With PET-OMat-S (machine-learned potential), we obtain for AuAgCa2P2 (space group P-6m2) a volume of 21.2 Å³/atom.

With HSE06@PBE, we obtain for orthorhombic BaCl2 (+1.5% biaxial strain in the (100) plane, other dimensions held) a computed band gap of 6.43 eV.

Calculations on ordered Sc0.75In0.25N (space group Cmmm) with PBE yield a volume of 11.9 Å³/atom.

Calculations on Cs2RbTaO8 (space group I-42m) (+2% biaxial strain in the (001) plane) with SevenNet-0 (machine-learned potential) yield an energy relative to the unstrained cell of 2.308 meV/atom and a mean in-plane stress, positive in tension of 0.948 GPa.

With PET-MAD-S 1.6 (machine-learned potential), we obtain for Ag2PtH2 (space group Immm) (+1.5% uniaxial strain along [010], other dimensions held) an energy relative to the unstrained cell of 0.939 meV/atom and a uniaxial stress, positive in tension of 1.648 GPa.

Calculations on PtNi4Cu5 (space group P4/mmm) with rev-vdW-DF2 (remark: doubtful) yield a density of states within about 0.2 eV of the Fermi level of 1.068 states/eV per atom and a spin polarisation near the Fermi level of -51.95 %.

Calculations on CoAlRuTa (space group Pmmm) with PET-OMat-S (machine-learned potential) (remark: without LO-TO splitting) yield a top optical phonon of 352 cm-1.

With PBE, we obtain for NbTaSc2O8 (space group C2) a hole mass (harmonic mean over directions) of 2.396 m_e.

With PET-OMAD-S (machine-learned potential), we obtain for Rh4CuZnO8 (space group F-43m) (-3.6% biaxial strain in the (111) plane) an energy relative to the unstrained cell of 17.40 meV/atom and a mean in-plane stress, positive in tension of -7.413 GPa.

Calculations on VAgTe2 (space group R-3m) (on the lattice of AgSbTe2) with PBEsol yield a density of states within about 0.2 eV of the Fermi level of 1.128 states/eV per atom, a mean Fermi velocity of 1.527 10⁵ m/s, a spin polarisation near the Fermi level of 85.04 %, a largest spin moment on one atom of 2.224 μB, a Drude plasma energy (mean over directions) of 2.106 eV and a Drude plasma energy (in the basal plane) of 2.234 eV.

With PBE, we obtain for ScCu2 (space group I4/mmm) (-1.6% biaxial strain in the (001) plane) (remark: without LO-TO splitting) a top optical phonon of 249 cm-1.

With SCAN, we obtain for PtTiZr2Si4 (space group Pm) a density of states within about 0.2 eV of the Fermi level of 0.440 states/eV per atom.

Calculations on Al2GaInO6 (space group R3) with PBE yield a volume of 10.1 Å³/atom.

Calculations on Ca3BN2Br3 (space group R32) (+2% biaxial strain in the (0001) plane) with r2SCAN yield a volume of 25.4 Å³/atom.

With PBEsol, we obtain for TaWGe2Si2 (space group P4/mmm) an energy of formation of -0.31 eV/atom.

With PBE, we obtain for MgCr4O8 (space group F-43m) (+0.5% biaxial strain in the (001) plane) a volume of 11.2 Å³/atom.

With PBE+D3(BJ), we obtain for an atomically thin sheet of InSb3S6 a computed band gap of 0.89 eV.

With PBEsol, we obtain for Pb2Cs2Br3I3 (space group Pmmm) a longest distance from Cs to its first shell of neighbours of 4.468 Å.

Calculations on W2MoO9 (space group P-3m1) (+3% uniaxial strain along [0001]) with HSE06@PBE yield a computed smallest direct gap of 2.117 eV.

With PBE, we obtain for Ni2CuO3 (space group Cmmm) a lattice constant a of 4.167 Å, a lattice constant b of 13.06 Å, a lattice constant c of 4.166 Å, a density of 6.706 g/cm³ and a mean distance to the nearest neighbour of 2.070 Å.

With PBE, we obtain for CuZnO2 (space group P-4m2) an energy of formation of -0.88 eV/atom.

With PET-MAD-S 1.6 (machine-learned potential), we obtain for wurtzite Si0.5Ge0.5 (-1.5% uniaxial strain along [1-100]) a lowest optical phonon at the zone centre (negative if imaginary) of 81.98 cm⁻¹.

Calculations on rock-salt HfN (space group Fm-3m) with PBE yield a volume of 11.7 Å³/atom. Experimentally, HfN (Fm-3m) has a volume of 11.53 Å³/atom (diffraction).

With WC, we obtain for TiZrPb2O6 (space group P4/mmm) (remark: doubtful) a mean electron mass of 0.77 m_e.

With PBE, we obtain for Al4Cu2Ni3Ru (space group P3m1) an energy of formation of -0.28 eV/atom.

Calculations on an atomically thin sheet of SnZrSe2Te2 with HSE06 yield a computed band gap of 0.00 eV.

With PBE, we obtain for Mo4ZrTiN6 (space group P3m1) a volume of 10.4 Å³/atom.

With PBE, we obtain for ordered In0.5Al0.5P (space group P-4m2) (+0.5% uniaxial strain along [110]) a lattice constant a of 4.050 Å, a lattice constant c of 5.717 Å, a density of 3.608 g/cm³, a mean distance to the nearest neighbour of 2.444 Å, a shortest distance from P to its first shell of neighbours of 2.407 Å and a longest distance from P to its first shell of neighbours of 2.555 Å.

With HSE06@PBE, we obtain for α-GaLiO2 (space group R-3m) a computed band gap of 5.74 eV. As measured, GaLiO2 (Pna21) has a band gap of 5.2 eV.

Calculations on SnSi5 (space group P3m1) with LDA yield a volume of 21.5 Å³/atom.

Calculations on h-BN (space group P63/mmc) (-3% biaxial strain in the (0001) plane) with GFN1-xTB (tight binding) (remark: doubtful) yield a hole mass (harmonic mean over directions) of 1.181 m_e.

Calculations on Mo2W2Se7Te (space group P3m1) (+3% biaxial strain in the (0001) plane, other dimensions held) with PBE+D3(BJ) yield a mean electron mass of 0.46 m_e.